Compound	Symmetry	Case	Functional	Remark	Computed energy gap [eV]	lab value
SnGeSi2O8	P1	-	DFT (PBEsol)	-	3.5	-
Mo2RuCu	#99	-	hybrid DFT (HSE06)	-	0.0	-
LiZrSe2	-	thin (11-20)-oriented layer, about 11 Å thick, with S for the outermost Se	DFT (PBEsol)	-	0.0	-
Sr3Ca5	R-3m	-	hybrid DFT (HSE06)	-	0.0	-
KPbP	#186	(11-20) facet, 8.3 Å film	HISS	-	1.0	-
ordered Ga0.2Al0.8Sb	#119	(100) facet, 8.7 Å film	SCAN	-	0.9	Ga0.2Al0.8Sb (alloy, F-43m): band gap 1.49 eV (300 K, cast ingot, p-type 8.6e17 to 2.8e18 cm-3, optical)
ScAsTe	Pnma	-	WC	doubtful: the gap is so narrow that the bands may be crossed or inverted	0.1	-
Nb2W2Mo3	#12	(001) facet, 21.1 Å film	hybrid DFT (HSE06)	-	0.0	-
AuZn5	#11	(010) facet, 8.0 Å film	HSE12s	-	0.0	-
HfZr2TiO8	#21	-	CAM-B3LYP	-	7.8	-
CsRbPdSe2	#44	-	HSE12	-	2.1	-
Pd5AgSn3	#193	(11-20) facet, 7.9 Å film	DFT-LDA	-	0.0	-
CuHfNS	#166	-	DFT-LDA	-	0.8	-
LaNb2O6	#12	(110) facet, 3.7 Å film	DFT (r2SCAN)	-	0.0	-
W2SeTe3	Pmc21	sheet, 1 layer	hybrid DFT (HSE06)	-	1.6	-
Ru2Al3	I4/mmm	(110) surface, 8.7 Å film	optB88-vdW	-	0.0	-
Y3BiTe2	C2/m	-	hybrid DFT (HSE06)	-	0.0	-
BiTeSe4	#2	-	HSE06+D3(BJ)	-	0.0	-
Zr2AlSi2	#15	-	hybrid DFT (HSE06)	-	0.0	-
Ag2AuSn4	#12	-	hybrid DFT (HSE06)	-	0.0	-
Bi3PS3	P21/m	(010) surface, 8.1 Å film	hybrid DFT (HSE06)	-	1.1	-
TaCuGe	#62	(001) facet, 11.1 Å film	hybrid DFT (HSE06)	-	0.0	-
SrPdAl3	-	(100) film, about 13 Å thick, with Sn for the outermost Al	HISS	-	0.0	-
magnesium diboride	-	thin (10-11)-oriented layer, about 11 Å thick, with Al for the outermost Mg	hybrid DFT (HSE06)	-	0.0	-
PdNi4	#87	(110) facet, 8.0 Å film	hybrid DFT (HSE06)	-	0.0	-
V3Rh2Pt	#123	(110) facet, 3.8 Å film	hybrid DFT (HSE06)	-	0.0	-
potassium hexafluoronickelate	#225	-	HISS	-	5.6	-
CrMnCoSi	#216	-	TASK	-	0.0	-
Ga3Al2N3Sb2	#8	-	hybrid DFT (HSE06)	-	0.0	-
1T-titanium(IV) telluride	#164	atomically thin sheet, 2 layers	r²SCAN+D3(BJ)	-	0.0	bulk TiTe2 (P-3m1): band gap 0 eV (metallic, no gap)
NbV5W4	#123	(110) facet, 8.6 Å film	r²SCAN+SOC	-	0.0	-
PtPdAuGa	#99	-	DFT-LDA	-	0.0	-